| crystal | space group | system | observed | theory | remark | result |
|---|---|---|---|---|---|---|
| Hf4Ni3P8 | P-4m2 | - | - | HSE | - | E_f -0.99 eV atom⁻¹ |
| magnesium sulfate | I-4, no. 82 | (100) slab, thickness t = 13.1 Å | - | PET-OMAD-S (machine-learned potential) | - | surface energy 0.41 J/m² |
| Cd4ZnHgS3Te3 | Cm | - | - | Stillinger-Weber (force field) | - | B0 53 GPa |
| LuH2Br | R-3m, no. 166 | - | - | r²SCAN+D3(BJ) | - | electron effective mass m* 0.61 mₑ |
| CsSiTe3 | Cc, no. 9 | - | - | HLE17 | - | computed largest Eg near the Fermi energy 1.526 eV; computed E_LUMO − E_HOMO 1.526 eV |
| VWGeSi3 | Amm2 | Hf substituting for W, 1 in 6 | - | PET-OMat-S (machine-learned potential) | - | substitutional energy 0.27 eV |
| Cd3Hg3S5Te | Cm, no. 8 | - | - | HSE | - | computed largest Eg near the Fermi energy 1.038 eV; computed E_LUMO − E_HOMO 1.038 eV |
| Fe-Pt-Co compound Fe3Pt5Co2 | P2/m, no. 10 | - | - | MACE-MPA-0 (machine-learned potential) | - | cell volume per atom 13.9 Å^3/atom |
| Cu-Al compound Cu8Al3 | C2/m, no. 12 | (100) slab, thickness t = 8.0 Å | - | LDA | doubtful | near-Fermi-level density of states (DOS, window half-width ≈ 0.2 eV) 0.353 states/eV per atom |
| W-Al compound WAl12 | Im-3, no. 204 | Zr substitutional on Al, 1 in every 24 substituted | - | r²SCAN | - | substitutional energy -0.03 eV |
| Ca-Ir-Ga-Al compound Ca2Ir2GaAl | C2/c, no. 15 | - | - | r²SCAN+D3(BJ)+SOC | doubtful: it includes the strain energy of another functional's geometry | E_f -0.64 eV atom⁻¹ |
| lutetium niobate | C2/m, no. 12 | (001) slab, thickness t = 13.5 Å | - | HSE | - | nearest-neighbor distance averaged over all atoms 1.940 Å; film thickness (nucleus to nucleus) 13.27 Å; shortest interatomic distance 1.697 Å |
| AcZn2VN4 | I-42m | neutral N vacancy, 32-atom cell | - | r²SCAN | - | total spin moment per cell 1 μB; highest spin moment of any atom 0.224 μB |
| CoPt | - | (001) film, about 7 Å thick, with Rh for the outermost Pt | - | r²SCAN+SOC | doubtful | near-Fermi-level density of states (DOS, window half-width ≈ 0.2 eV) 1.107 states/eV per atom |
| Hf-Ni-Zn compound Hf2Ni2Zn3 | C2/m, no. 12 | (001) slab, thickness t = 11.6 Å | - | r²SCAN | - | surface energy 1.70 J/m² |
| molybdenum oxytetrachloride | I4, no. 79 | vanadium substitutional on Mo, 1 in every 4 substituted | - | GGA-PBEsol | - | total spin moment per cell 1 μB; highest spin moment of any atom 0.484 μB |
| SrFe2OS2 | Pmmn, no. 59 | - | a = 3.869 Å (10 K, neutron powder diffraction, on the paper's own axes) | r²SCAN | not the ground state | cell length a 3.804 Å; unit cell dimension b 9.305 Å; unit cell dimension c 6.414 Å |
| calcium iron carbide (CaFeC) | P4/nmm, no. 129 | - | - | HSE | - | computed band gap 0.00 eV |
| Ba-Sr-Mg compound Ba2SrMg | P4mm, no. 99 | (110) slab, thickness t = 6.0 Å | - | HSE | doubtful: it includes the strain energy of another functional's geometry | surface energy 0.33 J/m² |
| Fe-Pt-Ga compound FePt2Ga | I4/mmm, no. 139 | neutral vacancy on the Pt sublattice, pure-element reservoirs, 32-atom supercell | - | r²SCAN+rVV10 | - | formation energy 1.62 eV |
| FrYO2 | P63/mmc | neutral O interstitial, 32-atom cell | - | r²SCAN+D3(BJ)-ATM | - | total spin moment per cell 2 μB; highest spin moment of any atom 0.984 μB |
| Sc8P2TeSeS4 | C2/m, no. 12 | - | - | optB88-vdW | - | near-Fermi-level density of states (DOS, window half-width ≈ 0.4 eV) 0.496 states/eV per atom |
| Mn-Co-Al compound Mn2CoAl | P4mm, no. 99 | Ni substitutional on Co, 1 in every 8 substituted | - | GGA-PBEsol | doubtful | near-Fermi-level density of states (DOS, window half-width ≈ 0.4 eV) 0.617 states/eV per atom; near-EF spin polarization 42.78 %; total spin moment per cell 17.72 μB; highest spin moment of any atom 2.162 μB |
| W-Mo compound W5Mo7 | C2/m, no. 12 | Nb substitutional on W (next to 6 Mo and 2 W), 1 in every 15 substituted | - | LDA | doubtful | near-Fermi-level density of states (DOS, window half-width ≈ 0.4 eV) 0.547 states/eV per atom |
| In4Se3S | - | neutral Se vacancy (site 3 of 6) in a sheet, 32-atom cell, from the pure elements | - | MACE-MPA-0 (machine-learned potential) | - | formation energy 2.19 eV |
| Au2BrI | Cmme, no. 67 | - | - | r²SCAN+D3(BJ) | - | computed largest Eg near the Fermi energy 1.696 eV; computed E_LUMO − E_HOMO 1.696 eV |
| cesium silver iridium chloride (Cs2AgIrCl6) | Fm-3m, no. 225 | neutral vacancy on the Cs sublattice, periodic cell with 30 atoms | - | r²SCAN | - | total spin moment per cell 1.002 μB; highest spin moment of any atom 0.289 μB |
| NbSi15N16O8 | P1, no. 1 | - | - | LDA | - | highest spin moment of any atom 0.744 μB |
| Ga4Al4N7P | Cm, no. 8 | neutral P self-interstitial, periodic cell with 32 atoms | - | TM | - | computed E_LUMO − E_HOMO 0.000 eV |
| W3MoCu2Al10 | P4/mmm | Pb substituting for Al (next to 6 Al, 2 Cu, 1 Mo and 3 W), 1 in 20 | - | optB88-vdW | - | near-Fermi-level density of states (DOS, window half-width ≈ 0.4 eV) 0.241 states/eV per atom |
| zircon-type EuCrO4 | - | (110) slab, thickness t = 10.3 Å | - | GGA-PBEsol | - | nearest-neighbor distance averaged over all atoms 1.778 Å; film thickness (nucleus to nucleus) 9.691 Å; shortest interatomic distance 1.637 Å |
| Mn-Co-Ga compound MnCo2Ga3 | P4/mmm, no. 123 | - | - | HSE | - | computed band gap 0.00 eV |